When NbGeO4 (Cmmm) (-2% biaxial strain in the (001) plane) is calculated with r²SCAN, the average volume per atom is 10.3 A^3/atom.
When SrCaLa<sub>2</sub>CoTe<sub>2</sub>O<sub>12</sub> (R3) is calculated with r2SCAN+rVV10, the average volume per atom is 12.7 A^3/atom.
We ran HSEsol on φ-AgIn2 (I4/mcm) and found that its average volume per atom is 21.6 A^3/atom. Experiment gives AgIn2 (I4/mcm) a volume of 22.17 Å³/atom (diffraction).
When Ga<sub>2</sub>AlAsN<sub>2</sub> (C222<sub>1</sub>) is calculated with GGA-PBEsol, the average volume per atom is 14.2 A^3/atom.
We ran MS2 on Ca3Ag3SbP2 (P-6) and found that its average volume per atom is 21.4 A^3/atom.
We ran r2SCAN+rVV10 on C<sub>6</sub>H<sub>18</sub>SSi<sub>2</sub> (C2/c) (at 2 GPa) and found that its average volume per atom is 8.4 A^3/atom. As measured, C6H18SSi2 (C2/c) at ambient pressure has a volume of 10.43 Å³/atom (100 K, diffraction).
We ran SCAN+rVV10 on MgNbPt<sub>2</sub> (P4/mmm) and found that its average volume per atom is 15.2 A^3/atom.
When Ba<sub>3</sub>CaLa<sub>2</sub>N<sub>4</sub> (Pm) (at 6 GPa) is calculated with r²SCAN, the average volume per atom is 22.6 A^3/atom.
When BaSrZn<sub>2</sub> (R3m) is calculated with r2SCAN+SOC, the average volume per atom is 37.1 A^3/atom.
We ran HSE06 on Cs<sub>6</sub>AgAuS<sub>2</sub> (P-6m2) and found that its average volume per atom is 56.6 A^3/atom.
We ran r²SCAN on Sn<sub>5</sub>Ge<sub>10</sub>Pb (P3m1) (biaxially strained by +1% in the (0001) plane) and found that its average volume per atom is 28.1 A^3/atom.
When Ge7Si6C (R3m) (at 8 GPa) is calculated with GGA-PBEsol, the average volume per atom is 18.3 A^3/atom.
We ran rVV10 on C<sub>5</sub>H<sub>3</sub>ClN<sub>2</sub>O<sub>2</sub> (P1) (at 4 GPa) and found that its average volume per atom is 9.6 A^3/atom. In the lab, C5H3ClN2O2 (P1) at ambient pressure shows a volume of 11.50 Å³/atom (100 K, diffraction).
We ran r²SCAN on HfTi<sub>3</sub>SiC<sub>2</sub> (Cmcm) and found that its average volume per atom is 13.4 A^3/atom.
We ran HSE06 on YPb<sub>2</sub> (I4<sub>1</sub>/amd) and found that its average volume per atom is 31.2 A^3/atom. Experimentally, YPb2 (Cmcm) has a volume of 27.77 Å³/atom (diffraction).
When C<sub>14</sub>H<sub>10</sub>N<sub>4</sub>O<sub>4</sub> (P-1) (at 1 GPa) is calculated with HSE06+D3, the average volume per atom is 9.8 A^3/atom. Experiment gives C14H10N4O4 (P-1) at ambient pressure a volume of 10.53 Å³/atom (298 K, diffraction).
We ran GGA-PBEsol on Ca<sub>2</sub>IrZnC (P4/mmm) (at 15 GPa) and found that its average volume per atom is 16.6 A^3/atom.
When Ba2SrLu4O9 (R32) is calculated with r²SCAN, the average volume per atom is 16.0 A^3/atom.
We ran PET-OMat-S (machine-learned potential) on Ti2CoAl5 (P4/mmm) (at 1.5 GPa) and found that its average volume per atom is 14.7 A^3/atom.
We ran LDA on Mg<sub>2</sub>Pt<sub>2</sub>ZnIn (P-4m2) and found that its average volume per atom is 19.1 A^3/atom.
We ran r²SCAN on Ba<sub>3</sub>Ge<sub>4</sub> (Cmmm) (biaxially strained by -1% in the (001) plane) and found that its average volume per atom is 31.2 A^3/atom. Experimentally, unstrained Ba3Ge4 (Cmmm) has a volume of 31.12 Å³/atom (diffraction).
We ran GGA-PBEsol on Ru<sub>2</sub>CuAl (P4/mmm) and found that its average volume per atom is 12.8 A^3/atom.
When MgSc3Se (Cmmm) is calculated with GGA-PBEsol, the average volume per atom is 24.2 A^3/atom.
When BAl<sub>2</sub>Sb<sub>2</sub>As (P3m1) is calculated with HSE12s, the average volume per atom is 23.8 A^3/atom.
We ran LDA on Na<sub>2</sub>O<sub>8</sub>IBr (I-4m2) and found that its average volume per atom is 14.4 A^3/atom.
We ran GGA-PBEsol on SrTiNiAs2 (I-4m2) and found that its average volume per atom is 19.6 A^3/atom.
When AuAlBrI<sub>3</sub> (P1) is calculated with PET-OMat-S+D3(BJ) (machine-learned potential), the average volume per atom is 36.3 A^3/atom.
We ran r²SCAN on NbTaGe (I4/mmm) and found that its average volume per atom is 17.3 A^3/atom.
When beta-beryllium monoxide is calculated with PET-OMAD-S+D3(BJ) (machine-learned potential), the average volume per atom is 7.0 A^3/atom. In experiments on it, the volume is 6.97 Å³/atom (diffraction).
We ran HSE06+D3(BJ) on C4H8N10O8 (P-1) (remark: doubtful: the cell isn't fully relaxed) and found that its average volume per atom is 9.8 A^3/atom. Experiment gives it a volume of 9.79 Å³/atom (296 K, diffraction).
When In4BPAs4 (Imm2) is calculated with SevenNet-0 (machine-learned potential), the average volume per atom is 24.8 A^3/atom.
We ran MACE-MPA-0 (machine-learned potential) on vanadium digermanide (VGe<sub>2</sub>) (P6<sub>2</sub>22) (biaxially strained by +3.6% in the (11-20) plane) and found that its average volume per atom is 15.4 A^3/atom.